Computed values

Boltzmann equation in PET-MAD, on a structure that the potential relaxed and DFT didn't run on ZnTiF6 (R-3), temperature: 300 finished: relative coherence contribution to the lattice thermal conductivity at 300 K (BTE, machine-learned potential) = 14.78 %, proportion of heat-carrying phonon scattering due to 4-phonon interactions at 300 K (Peierls-Boltzmann equation, machine-learning force field) = 16.7 %, κ-weighted median phonon MFP (MLIP, BTE, 300 K) = 6.5 nm, a-axis lattice thermal conductivity at 300 K (BTE, machine-learned potential) = 2.69 W m-1 K-1, lattice contribution to the thermal conductivity along b at 300 K (Boltzmann transport, ML interatomic potential) = 2.69 W m-1 K-1, lattice thermal conductivity along [001] at 300 K obtained by solving the BTE with MLIP force constants = 3.64 W m-1 K-1
Boltzmann equation in PET-MAD, on a structure that the potential relaxed and DFT didn't run on rhombohedral magnesium hafnate (No. 161), temperature: 300 finished: relative coherence contribution to the lattice thermal conductivity at 300 K (BTE, machine-learned potential) = 2.48 %, proportion of heat-carrying phonon scattering due to 4-phonon interactions at 300 K (Peierls-Boltzmann equation, machine-learning force field) = 4.0 %, κ-weighted median phonon MFP (MLIP, BTE, 300 K) = 61.9 nm, a-axis lattice thermal conductivity at 300 K (BTE, machine-learned potential) = 11.14 W m-1 K-1, lattice contribution to the thermal conductivity along b at 300 K (Boltzmann transport, ML interatomic potential) = 11.14 W m-1 K-1, lattice thermal conductivity along [001] at 300 K obtained by solving the BTE with MLIP force constants = 13.74 W m-1 K-1
Boltzmann equation in PET-OMat, on a structure that the potential relaxed and DFT didn't run on triclinic Mn3Ga4P6O24 (No. 2), temperature: 300 finished: relative coherence contribution to the lattice thermal conductivity at 300 K (BTE, machine-learned potential) = 36.59 %, proportion of heat-carrying phonon scattering due to 4-phonon interactions at 300 K (Peierls-Boltzmann equation, machine-learning force field) = 8.8 %, κ-weighted median phonon MFP (MLIP, BTE, 300 K) = 5.5 nm, a-axis lattice thermal conductivity at 300 K (BTE, machine-learned potential) = 1.69 W m-1 K-1, lattice contribution to the thermal conductivity along b at 300 K (Boltzmann transport, ML interatomic potential) = 1.30 W m-1 K-1, lattice thermal conductivity along [001] at 300 K obtained by solving the BTE with MLIP force constants = 0.99 W m-1 K-1
Boltzmann equation in PET-MAD, on a structure that the potential relaxed and DFT didn't run on zincblende zinc sulfide (No. 216), temperature: 300 finished: relative coherence contribution to the lattice thermal conductivity at 300 K (BTE, machine-learned potential) = 1.21 %, proportion of heat-carrying phonon scattering due to 4-phonon interactions at 300 K (Peierls-Boltzmann equation, machine-learning force field) = 24.1 %, κ-weighted median phonon MFP (MLIP, BTE, 300 K) = 399.0 nm, a-axis lattice thermal conductivity at 300 K (BTE, machine-learned potential) = 43.85 W m-1 K-1, lattice contribution to the thermal conductivity along b at 300 K (Boltzmann transport, ML interatomic potential) = 43.85 W m-1 K-1, lattice thermal conductivity along [001] at 300 K obtained by solving the BTE with MLIP force constants = 43.85 W m-1 K-1; vs expt.: thermal conductivity 27 W/(m K) (m-ZnS grade), thermal conductivity 0.27 W/(cm K), or 27 W/(m K) (cubic, 300 K)
Boltzmann equation in PET-MAD, on a structure that the potential relaxed and DFT didn't run on orthorhombic strontium zinc oxide (No. 62), temperature: 300 finished: relative coherence contribution to the lattice thermal conductivity at 300 K (BTE, machine-learned potential) = 6.47 %, proportion of heat-carrying phonon scattering due to 4-phonon interactions at 300 K (Peierls-Boltzmann equation, machine-learning force field) = 5.3 %, κ-weighted median phonon MFP (MLIP, BTE, 300 K) = 20.4 nm, a-axis lattice thermal conductivity at 300 K (BTE, machine-learned potential) = 5.25 W m-1 K-1, lattice contribution to the thermal conductivity along b at 300 K (Boltzmann transport, ML interatomic potential) = 6.80 W m-1 K-1, lattice thermal conductivity along [001] at 300 K obtained by solving the BTE with MLIP force constants = 3.51 W m-1 K-1
Boltzmann equation in PET-MAD, on a structure that the potential relaxed and DFT didn't run on orthorhombic magnesium germanium nitride, temperature: 300 finished: relative coherence contribution to the lattice thermal conductivity at 300 K (BTE, machine-learned potential) = 0.00 %, proportion of heat-carrying phonon scattering due to 4-phonon interactions at 300 K (Peierls-Boltzmann equation, machine-learning force field) = 2.0 %, κ-weighted median phonon MFP (MLIP, BTE, 300 K) = 244.6 nm, a-axis lattice thermal conductivity at 300 K (BTE, machine-learned potential) = 61.88 W m-1 K-1, lattice contribution to the thermal conductivity along b at 300 K (Boltzmann transport, ML interatomic potential) = 60.30 W m-1 K-1, lattice thermal conductivity along [001] at 300 K obtained by solving the BTE with MLIP force constants = 67.98 W m-1 K-1
Boltzmann equation in PET-OMat, on a structure that the potential relaxed and DFT didn't run on orthorhombic NiV2O5 (No. 63), temperature: 300 finished: relative coherence contribution to the lattice thermal conductivity at 300 K (BTE, machine-learned potential) = 10.90 %, proportion of heat-carrying phonon scattering due to 4-phonon interactions at 300 K (Peierls-Boltzmann equation, machine-learning force field) = 17.4 %, κ-weighted median phonon MFP (MLIP, BTE, 300 K) = 10.7 nm, a-axis lattice thermal conductivity at 300 K (BTE, machine-learned potential) = 5.04 W m-1 K-1, lattice contribution to the thermal conductivity along b at 300 K (Boltzmann transport, ML interatomic potential) = 2.19 W m-1 K-1, lattice thermal conductivity along [001] at 300 K obtained by solving the BTE with MLIP force constants = 3.86 W m-1 K-1
Boltzmann equation in PET-OMat, on a structure that the potential relaxed and DFT didn't run on ZnTeO4 (P2/c), temperature: 300 finished: relative coherence contribution to the lattice thermal conductivity at 300 K (BTE, machine-learned potential) = 7.15 %, proportion of heat-carrying phonon scattering due to 4-phonon interactions at 300 K (Peierls-Boltzmann equation, machine-learning force field) = 11.6 %, κ-weighted median phonon MFP (MLIP, BTE, 300 K) = 15.4 nm, a-axis lattice thermal conductivity at 300 K (BTE, machine-learned potential) = 3.97 W m-1 K-1, lattice contribution to the thermal conductivity along b at 300 K (Boltzmann transport, ML interatomic potential) = 3.04 W m-1 K-1, lattice thermal conductivity along [001] at 300 K obtained by solving the BTE with MLIP force constants = 4.26 W m-1 K-1
Boltzmann equation in PET-OMat, on a structure that the potential relaxed and DFT didn't run on trigonal TmCuTe2 (No. 156), temperature: 300, grain: 20 finished: relative coherence contribution to the lattice thermal conductivity at 300 K (BTE, machine-learned potential) = 4.00 %, proportion of heat-carrying phonon scattering due to 4-phonon interactions at 300 K (Peierls-Boltzmann equation, machine-learning force field) = 16.0 %, κ-weighted median phonon MFP (MLIP, BTE, 300 K) = 56.3 nm, a-axis lattice thermal conductivity at 300 K (BTE, machine-learned potential) = 2.39 W m-1 K-1, lattice contribution to the thermal conductivity along b at 300 K (Boltzmann transport, ML interatomic potential) = 2.39 W m-1 K-1, lattice thermal conductivity along [001] at 300 K obtained by solving the BTE with MLIP force constants = 2.09 W m-1 K-1
Boltzmann equation in PET-MAD, on a structure that the potential relaxed and DFT didn't run on tetragonal LaYV2O8 (No. 119), temperature: 300 finished: relative coherence contribution to the lattice thermal conductivity at 300 K (BTE, machine-learned potential) = 8.13 %, proportion of heat-carrying phonon scattering due to 4-phonon interactions at 300 K (Peierls-Boltzmann equation, machine-learning force field) = 13.1 %, κ-weighted median phonon MFP (MLIP, BTE, 300 K) = 22.9 nm, a-axis lattice thermal conductivity at 300 K (BTE, machine-learned potential) = 4.16 W m-1 K-1, lattice contribution to the thermal conductivity along b at 300 K (Boltzmann transport, ML interatomic potential) = 4.16 W m-1 K-1, lattice thermal conductivity along [001] at 300 K obtained by solving the BTE with MLIP force constants = 6.30 W m-1 K-1
Boltzmann equation in PET-OMat, on a structure that the potential relaxed and DFT didn't run on orthorhombic CsTbBeSe3 (No. 63), temperature: 300 finished: relative coherence contribution to the lattice thermal conductivity at 300 K (BTE, machine-learned potential) = 11.40 %, proportion of heat-carrying phonon scattering due to 4-phonon interactions at 300 K (Peierls-Boltzmann equation, machine-learning force field) = 16.4 %, κ-weighted median phonon MFP (MLIP, BTE, 300 K) = 8.8 nm, a-axis lattice thermal conductivity at 300 K (BTE, machine-learned potential) = 1.20 W m-1 K-1, lattice contribution to the thermal conductivity along b at 300 K (Boltzmann transport, ML interatomic potential) = 0.39 W m-1 K-1, lattice thermal conductivity along [001] at 300 K obtained by solving the BTE with MLIP force constants = 0.85 W m-1 K-1
Boltzmann equation in PET-OMat, on a structure that the potential relaxed and DFT didn't run on hexagonal actinium nitride (No. 186), temperature: 300 finished: relative coherence contribution to the lattice thermal conductivity at 300 K (BTE, machine-learned potential) = 0.23 %, proportion of heat-carrying phonon scattering due to 4-phonon interactions at 300 K (Peierls-Boltzmann equation, machine-learning force field) = 8.2 %, κ-weighted median phonon MFP (MLIP, BTE, 300 K) = 69.3 nm, a-axis lattice thermal conductivity at 300 K (BTE, machine-learned potential) = 24.93 W m-1 K-1, lattice contribution to the thermal conductivity along b at 300 K (Boltzmann transport, ML interatomic potential) = 24.93 W m-1 K-1, lattice thermal conductivity along [001] at 300 K obtained by solving the BTE with MLIP force constants = 31.69 W m-1 K-1
Boltzmann equation in PET-OMat, on a structure that the potential relaxed and DFT didn't run on triclinic Ni3Ga4P6O24 (No. 2), temperature: 300, grain: 20 finished: relative coherence contribution to the lattice thermal conductivity at 300 K (BTE, machine-learned potential) = 23.05 %, proportion of heat-carrying phonon scattering due to 4-phonon interactions at 300 K (Peierls-Boltzmann equation, machine-learning force field) = 11.5 %, κ-weighted median phonon MFP (MLIP, BTE, 300 K) = 14.3 nm, a-axis lattice thermal conductivity at 300 K (BTE, machine-learned potential) = 2.59 W m-1 K-1, lattice contribution to the thermal conductivity along b at 300 K (Boltzmann transport, ML interatomic potential) = 2.05 W m-1 K-1, lattice thermal conductivity along [001] at 300 K obtained by solving the BTE with MLIP force constants = 1.68 W m-1 K-1
Boltzmann equation in PET-MAD, on a structure that the potential relaxed and DFT didn't run on monoclinic Mg2GeSiN4 (No. 7), temperature: 300 finished: relative coherence contribution to the lattice thermal conductivity at 300 K (BTE, machine-learned potential) = 0.39 %, proportion of heat-carrying phonon scattering due to 4-phonon interactions at 300 K (Peierls-Boltzmann equation, machine-learning force field) = 1.6 %, κ-weighted median phonon MFP (MLIP, BTE, 300 K) = 214.5 nm, a-axis lattice thermal conductivity at 300 K (BTE, machine-learned potential) = 50.15 W m-1 K-1, lattice contribution to the thermal conductivity along b at 300 K (Boltzmann transport, ML interatomic potential) = 49.49 W m-1 K-1, lattice thermal conductivity along [001] at 300 K obtained by solving the BTE with MLIP force constants = 50.32 W m-1 K-1
Boltzmann equation in PET-MAD, on a structure that the potential relaxed and DFT didn't run on chalcopyrite ZnGeP2 (I-42d), temperature: 300 finished: relative coherence contribution to the lattice thermal conductivity at 300 K (BTE, machine-learned potential) = 0.67 %, proportion of heat-carrying phonon scattering due to 4-phonon interactions at 300 K (Peierls-Boltzmann equation, machine-learning force field) = 9.2 %, κ-weighted median phonon MFP (MLIP, BTE, 300 K) = 403.2 nm, a-axis lattice thermal conductivity at 300 K (BTE, machine-learned potential) = 40.16 W m-1 K-1, lattice contribution to the thermal conductivity along b at 300 K (Boltzmann transport, ML interatomic potential) = 40.16 W m-1 K-1, lattice thermal conductivity along [001] at 300 K obtained by solving the BTE with MLIP force constants = 39.60 W m-1 K-1; vs expt.: thermal conductivity 35 W/(m K) (in the basal plane, 300 K), thermal conductivity 36 W/(m K) (along c, 300 K)
Boltzmann equation in PET-MAD, on a structure that the potential relaxed and DFT didn't run on Rh2O3 (R-3c), temperature: 300 finished: relative coherence contribution to the lattice thermal conductivity at 300 K (BTE, machine-learned potential) = 0.35 %, proportion of heat-carrying phonon scattering due to 4-phonon interactions at 300 K (Peierls-Boltzmann equation, machine-learning force field) = 1.9 %, κ-weighted median phonon MFP (MLIP, BTE, 300 K) = 173.0 nm, a-axis lattice thermal conductivity at 300 K (BTE, machine-learned potential) = 63.53 W m-1 K-1, lattice contribution to the thermal conductivity along b at 300 K (Boltzmann transport, ML interatomic potential) = 63.53 W m-1 K-1, lattice thermal conductivity along [001] at 300 K obtained by solving the BTE with MLIP force constants = 59.76 W m-1 K-1